formula	symmetry	case	observed	functional	remark	result
Fe5Sn	P-3m1	-	-	SCAN	-	electronic density of states near the Fermi level (within about 0.2 eV) 0.550 states/eV per atom; spin polarization around the Fermi energy -36.96 %; largest single-site spin moment (m_max) 2.755 μ_B
Pd2AuTe6	P-31m	-	-	PET-OMAD-S (machine-learned potential)	-	Voigt–Reuss–Hill shear modulus 29.82 GPa; polycrystalline Young's modulus (Hill) 78.75 GPa; elastic constant C11 124.0 GPa; elastic constant C12 50.26 GPa; elastic constant C13 57.55 GPa; elastic constant C33 87.33 GPa
In3PAsSb	Pm	-3.6% [100] uniaxial strain, lateral dimensions fixed	-	B1WC	-	strong-absorption onset (α = 10 μm⁻¹) 2.061 eV; reflectance R at λ = 589 nm 35.23 %; real part of the complex refractive index at 589 nm 3.848; real part of the complex refractive index at 193 nm 1.280; k (193 nm) 2.563
D022-type trinickel aluminide	-	-	Ni3Al (Pm-3m): Debye temperature 360 K (X-ray diffraction); Ni3Al (cubic L12, Pm-3m): Poisson's ratio 0.305 (ceramic, 300 K)	HSE06	-	elastic constant C33 214.4 GPa; elastic constant C44 135.0 GPa; Poisson's ratio from the Hill-averaged bulk and shear moduli 0.343; longitudinal sound velocity v_l (polycrystalline) 6.087 km/s; polycrystalline transverse sound velocity 2.978 km/s; θ_D from the mean sound velocity 447.8 K
pseudobrookite-type aluminium titanate	-	-	-	HSE06	-	bulk modulus 204 GPa
Fr2NiF6	Fm-3m	+1.5% biaxial strain in (001), no Poisson relaxation	-	HSE06	doubtful	hole effective mass (harmonic mean over directions) 2.947 m_0
Ag2TeI6	R-3	-	-	HSE06+D3	doubtful	hole effective mass (harmonic mean over directions) 0.775 m_0
IrCo3	Imm2	-	-	PBEsol	-	net spin moment 1.26 μB per atom
Zn2SSe	Pmmn	-	-	PBEsol	-	V/N 17.1 Å³/atom
TiTaCr	Imma	-	-	HSEsol	-	V/N 14.8 Å³/atom
Bi2ScS4Cl	C2/m	1.5 GPa	-	PBEsol	-	V/N 21.7 Å³/atom
NpS	Fm-3m	+0.8% biaxial strain in the (001) plane	-	SevenNet-0 (machine-learned potential)	-	E(ε) − E(0) 1.702 meV/atom; mean in-plane stress σ_∥ (positive = tensile) 1.593 GPa
La3SiN	Cmcm	-	-	MACE-MPA-0 (machine-learned potential)	doubtful: it relaxed to a cell whose proportions differ from the given one's by over 8%	frequency of the lowest Γ-point optical mode (negative values denote imaginary frequencies) 46.44 cm-1
PbN3I	P2_1/m	-	-	evGW0@PBEsol	-	strong-absorption onset (α = 10 μm⁻¹) 3.642 eV; reflectance R at λ = 589 nm 19.04 %; real part of the complex refractive index at 589 nm 2.549; k (589 nm) 0.000; real part of the complex refractive index at 193 nm 1.419; k (193 nm) 1.902
VWMoMn	P4/nmm	-	-	MACE-MPA-0 (machine-learned potential)	-	V/N 14.2 Å³/atom
Sn3Cd4SeTe6	C2/m	-	-	r2SCAN	-	electronic density of states near the Fermi level (within about 0.4 eV) 0.168 states/eV per atom